DFT results

| compound | space group | system | expt. | functional | cell volume per atom [Å3/atom] |
|---|---|---|---|---|---|
| Al2SnO5 | No. 63 | - | - | r2SCAN meta-GGA | 10.9 |
| Si | No. 11 | pressurized to 4 GPa | Si (Fd-3m) at ambient pressure: volume 20.02 Å³/atom (diffraction) | GFN1-xTB (tight binding) | 21.6 |
| Sr3PBr3 | No. 221 | - | - | SCAN+rVV10 | 33.5 |
| YMgRh2Ge2 | No. 164 | - | - | AM05 | 17.0 |
| LiIrSe2 | R-3m | +3% biaxial strain in the (11-20) plane | - | DFT-LDA | 18.2 |
| MgY4Ga3 | No. 123 | - | - | GGA-PBEsol | 22.7 |
| Ta3NbCo4Ge4 | No. 215 | +0.5% [110] uniaxial strain | - | GGA-PBEsol | 15.0 |
| beta-InSe | P63/mmc | -0.5% uniaxial strain along [11-20] | - | HSE06+D3 | 30.2 |
| Be3Cd5S8 | No. 160 | - | - | GGA-PBEsol | 20.5 |
| C3BrN | No. 11 | pressurized to 1 GPa | - | rVV10 | 17.1 |
| GeO2 | I41/amd | - | GeO2 (P42/mnm): volume 9.21 Å³/atom (diffraction) | PET-OMAD-S (machine-learned potential) | 10.5 |
| BiInO3 | No. 161 | - | BiInO3 (Pna21): volume 13.99 Å³/atom (diffraction) | GGA-PBEsol | 14.3 |
| HgScAu2Si2 | No. 187 | - | - | HSE06 hybrid DFT | 18.3 |
| TiMo2RuN4 | No. 164 | - | - | GGA-PBEsol | 9.7 |
| Cs2AgBiCl6 double perovskite | No. 225 | biaxial ε∥ = -0.8%, (001) plane | unstrained Cs2AgBiCl6 (Fm-3m): volume 31.43 Å³/atom (293 K, diffraction) | mBEEF | 32.6 |
| Ag2Cu | P63/mmc | - | - | AM05 | 15.0 |